Calculated properties

When zinc-blende AlAs is calculated with PBEsol, the volume is 22.8 Å³ per atom. In the lab, it shows a volume of 22.67 Å³/atom (diffraction).
We ran PBEsol0 on TaTiV$_{2}$O$_{8}$ (No. 8) (-3% biaxial (001) strain at constant perpendicular cell length) and found that its net moment is 0.25 μB per atom.
We ran PET-OMat-S (machine-learned potential) on BiRuFe$_{2}$O$_{6}$ (No. 146) and found that its bulk modulus is 142 GPa.
We ran PBE on Ca$_{2}$HfZrS$_{6}$ (No. 146) (external pressure of 4 GPa) and found that its volume is 22.7 Å³ per atom.
We ran vdW-DF-cx on TiTaRu2Si4 (P2/m) (on the lattice of TiTaNi2Si4) and found that its density of states within about 0.2 eV of the Fermi level is 0.640 states/eV per atom.
We ran GFN1-xTB (tight binding) on a freestanding sheet of BN (-1% in-plane biaxial strain) (remark: without LO-TO splitting) and found that its top optical phonon is 1315 cm⁻¹.
We ran MS2 on Cu3TaSe2S2 (Cmm2) (-1% biaxial strain in the (001) plane) and found that its theoretical smallest direct gap is 2.194 eV.
We ran SevenNet-l3i5+D3(BJ) (machine-learned potential) on LaLuAl$_{2}$O$_{6}$ (No. 123) and found that its energy of formation is -3.34 eV per atom.
When Sb2Se3 (Pnma) (+2% biaxial strain in the (100) plane) is calculated with PET-OMAD-S+D3(BJ) (machine-learned potential), the volume is 25.2 Å³ per atom. As measured, unstrained Sb2Se3 (Pnma) has a volume of 26.92 Å³/atom (diffraction).
We ran PBE on a freestanding sheet of SnS$_{2}$ (+0.8% uniaxial strain along the shortest lattice vector) and found that its ionization potential is 6.83 eV.
When TiCoNiAl (No. 47) is calculated with MACE-MPA-0 (machine-learned potential) (remark: doubtful: it relaxed to a cell whose proportions differ from the given one's by over 8%), the lowest optical phonon at the zone centre (negative if imaginary) is 141.9 cm⁻¹.
When a sheet of ZrSnS4 (+1.5% uniaxial strain in its plane, at right angles to a shortest lattice vector) is calculated with PBEsol, the transverse strain in the plane is -0.261 %.
We ran HSEsol on GaAl$_{4}$PAs$_{4}$ (No. 160) (under biaxial strain of -2% in the (0001) plane) and found that its theoretical smallest direct gap is 2.210 eV.
We ran PBEsol on Ni3Cu3Sn2 (Pm) (-1.5% uniaxial strain along [001]) and found that its lattice constant a is 5.273 Å, its lattice constant b is 4.264 Å, its lattice constant c is 5.242 Å, its density is 9.664 g/cm³, its mean distance to the nearest neighbour is 2.532 Å and its shortest distance from Ni to its first shell of neighbours is 2.515 Å.
We ran PBEsol on Mn$_{3}$FeNi$_{4}$ (No. 123) (under biaxial strain of -2% in the (001) plane) and found that its volume is 11.5 Å³ per atom.
We ran r²SCAN on ScInN$_{2}$ (No. 164) and found that its energy of formation is -1.07 eV per atom.
When InAl$_{3}$PSbAs$_{2}$ (No. 38) is calculated with PET-OMat-S (machine-learned potential), the volume is 25.7 Å³ per atom.
We ran LDA on wurtzite SiGe (P63mc) and found that its volume is 20.9 Å³ per atom.
When HfZrO$_{4}$ (No. 115) (under biaxial strain of +1.2% in the (100) plane) is calculated with PBE, the theoretical band gap is 4.28 eV.
We ran PBE on shandite Co$_{3}$Sn$_{2}$S$_{2}$ (ferromagnetic) (remark: doubtful: it includes the strain energy of another functional's geometry) and found that its energy of formation is -0.33 eV per atom.
When NiCuAl2 (P2/m) (+0.5% biaxial strain in the (001) plane) is calculated with r²SCAN, the density of states within about 0.2 eV of the Fermi level is 0.342 states/eV per atom and the mean Fermi velocity is 7.063 10⁵ m/s.
When SnGe (No. 216) is calculated with PBEsol (remark: without LO-TO splitting), the top optical phonon is 218 cm⁻¹.
When chalcopyrite AgGaSe$_{2}$ (ε_[100] = -0.8%, uniaxial) is calculated with revPBE+D3(BJ), the theoretical smallest direct gap is 0.350 eV. Experiment gives unstrained AgGaSe2 (I-42d) a band gap of 1.8 eV.
When TaWC$_{2}$ (No. 166) is calculated with PBE, the density of states within about 0.2 eV of the Fermi level is 0.368 states/eV per atom and the mean Fermi velocity is 7.544 10⁵ m/s.
When SiSe$_{2}$ (No. 122) is calculated with HSE06+D3(BJ), the theoretical band gap is 3.41 eV. Experiment gives SiSe2 (phase not stated) a band gap of 2.4 eV.
When Si$_{2}$GeO$_{6}$ (No. 21) (external pressure of 10 GPa) is calculated with HSE06@PBE, the theoretical smallest direct gap is 6.906 eV.
When MgHfBi$_{2}$ (No. 166) is calculated with r2SCAN+rVV10, the energy of formation is -0.14 eV per atom.
When TiCoCu$_{2}$ (No. 99) is calculated with PBE, the density of states at the Fermi level is 0.505 states/eV per atom and the mean Fermi velocity is 3.236 10⁵ m/s.
We ran HSE06 on a freestanding sheet of Zn$_{3}$CdBr$_{8}$ (at the lattice parameters of Zn$_{3}$CoBr$_{8}$) and found that its electron affinity is 2.97 eV.
When Si2CN4 (Aea2) (+1.2% biaxial strain in the (001) plane) is calculated with PBE0@PBE, the theoretical band gap is 6.48 eV.
We ran PBEsol on In$_{2}$Ga$_{3}$AlP$_{6}$ (No. 8) (+1.6% biaxial (100) strain at constant perpendicular cell length) and found that its theoretical smallest direct gap is 1.008 eV.
When Ba$_{2}$ZrPbO$_{6}$ (No. 123) is calculated with PBEsol, the energy of formation is -2.61 eV per atom.